Calculated properties

In3Cd2RhCe (P-4m2), (100) in-plane biaxial strain of +3% by PET-OMat-S (machine-learned potential) → energy difference ΔE with respect to the unstrained lattice 14.34 meV atom⁻¹, mean in-plane stress σ_∥ (positive = tensile) 2.923 GPa
Al3Sc4N7 (Immm), (001) in-plane biaxial strain of -2.4% by GGA-PBEsol → lattice parameter along the a axis 2.950 Å, b 4.262 Å, cell parameter along the c axis 21.47 Å, mass density 4.415 g/cm³, average nearest-neighbor distance ⟨d_NN⟩ 2.079 Å, shortest Al–neighbor distance in the first coordination shell 2.008 Å
B2 CuZr by r2SCAN+rVV10 → average DOS within approximately ±0.2 eV of the Fermi level 1.382 states/eV per atom, Fermi-surface average of v_F 2.927 10⁵ m/s, G_Hill 28.22 GPa, Hill Young's modulus E_H 78.96 GPa, C11 150.8 GPa, C12 120.3 GPa [measured: CuZr (amorphous): shear modulus = 31.25 GPa (metallic glass), Young's modulus = 85.3 GPa (293 K)]
Bi4AuCo (C2/m) by rev-vdW-DF2 → atomic volume 25.0 Å3/atom
anti-CdCl2-type Cs2O by r²SCAN (remark: without LO-TO splitting) → highest optical phonon frequency at Γ 281 cm-1
alpha-GeTe, (0001)-plane biaxial strain: +2%, cell clamped out of plane by PET-OMat-S (machine-learned potential) (remark: without LO-TO splitting) → highest optical phonon frequency at Γ 145 cm-1 [measured: unstrained GeTe (rhombohedral ferroelectric, R3m): highest zone-centre phonon = 127 cm⁻¹ (Raman scattering)]
Sn4HfS8Se2 (P3m1) by PET-MAD-S 1.6+D3(BJ) (machine-learned potential) → C44 9.09 GPa
Sn3GeSSe2Te, sheet by r²SCAN → calculated minimum vertical band gap 1.505 eV
B1 ScS, (001) in-plane biaxial strain of -1% by r²SCAN → lowest Γ-point phonon frequency excluding acoustic modes (imaginary reported as negative) 307.3 cm-1
GaCu2AlO4 (P-3m1) by GGA-PBEsol → atomic volume 10.4 Å3/atom
SnMgK2F6 (C2/m) by GGA-PBE (remark: doubtful) → direction-averaged hole mass m_h (harmonic mean) 3.287 m0
NaCl-type CdTe, -1.5% [110] uniaxial strain by r²SCAN → atomic volume 28.0 Å3/atom [measured: unstrained CdTe (F-43m): volume = 34.01 Å³/atom (diffraction)]
Rh2O3 (R-3c), (0001) in-plane biaxial strain of +0.8% by GGA-PBEsol → direction-averaged hole mass m_h (harmonic mean) 1.979 m0
Cs2Pb2F3Br3 (Pmm2) by rSCAN → calculated minimum vertical band gap 3.280 eV
tetragonal YOCl (P4/nmm) by vdW-DF-cx → direction-averaged hole mass m_h (harmonic mean) 0.962 m0
Al3B5N8 (Pm), under 2 GPa by r²SCAN → calculated minimum vertical band gap 2.542 eV
tetragonal BaO2 (I4/mmm) by GGA-PBE → lowest Γ-point phonon frequency excluding acoustic modes (imaginary reported as negative) 131.6 cm-1, one-third of the trace of the high-frequency dielectric tensor 3.527, static refractive index n(0) averaged over directions 1.878 [measured: refractive index = 1.85 (at 589 nm, greatest principal value)]
VPtSSe3 (P3m1) by GGA-PBE → net magnetic moment μ 0.21 Bohr magnetons per atom
GaAl2N3 (P-3m1) by GGA-PBEsol (remark: without LO-TO splitting) → highest optical phonon frequency at Γ 762 cm-1
SnTiO4 (Pnc2), -1.6% [010] uniaxial strain by GGA-PBEsol → direction-averaged hole mass m_h (harmonic mean) 1.635 m0, energy difference ΔE with respect to the unstrained lattice 1.346 meV atom⁻¹, uniaxial stress σ (positive in tension) -2.320 GPa
MoWCSi (P3m1), (0001) in-plane biaxial strain of +2% by PET-MAD-S 1.6 (machine-learned potential) → atomic volume 12.7 Å3/atom
CsKNO8Cl (I-4m2) by GGA-PBE → atomic volume 17.6 Å3/atom
SnSi6Ge7 (R3), (0001) in-plane biaxial strain of -0.8% by PET-OMat-S (machine-learned potential) → energy difference ΔE with respect to the unstrained lattice 1.554 meV atom⁻¹, mean in-plane stress σ_∥ (positive = tensile) -1.364 GPa
ZrNbO4 (P4/mmm), +3.6% [110] uniaxial strain by LDA → calculated bandgap 0.00 eV
Na2TaNbO6 (R3) by GGA-PBEsol (remark: without LO-TO splitting) → highest optical phonon frequency at Γ 922 cm-1
Ni3Al4 (C2/m), +0.5% uniaxial strain along [001] by GGA-PBE → longest Ni–neighbour distance in the first coordination sphere 2.519 Å, average transverse strain -0.265 %
ordered Hg0.25Zn0.75S (Pm), under 3 GPa by GGA-PBEsol (remark: without LO-TO splitting) → highest optical phonon frequency at Γ 359 cm-1
Al5Ni4Co (P4/mmm), +1% [100] uniaxial strain by r²SCAN → average DOS within approximately ±0.2 eV of the Fermi level 0.449 states/eV per atom
Hg9Co2K (P6/mmm) by LDA → average DOS within approximately ±0.4 eV of the Fermi level 0.773 states/eV per atom, spin polarization around the Fermi energy -50.30 %, largest atomic spin magnetic moment 1.279 Bohr magnetons
Hf3S5Te, isolated sheet by GGA-PBEsol → valence band maximum below the vacuum level 5.88 eV
Ti3WO8 (C2/m), (001) in-plane biaxial strain of +2% by TPSS (remark: doubtful: the result may owe much to the strain of another method's geometry) → spin polarization around the Fermi energy 38.94 %, largest atomic spin magnetic moment 0.810 Bohr magnetons
TiC (Fm-3m), on the lattice of HfC by PET-OMat-S (machine-learned potential) (remark: without LO-TO splitting) → highest optical phonon frequency at Γ 279 cm-1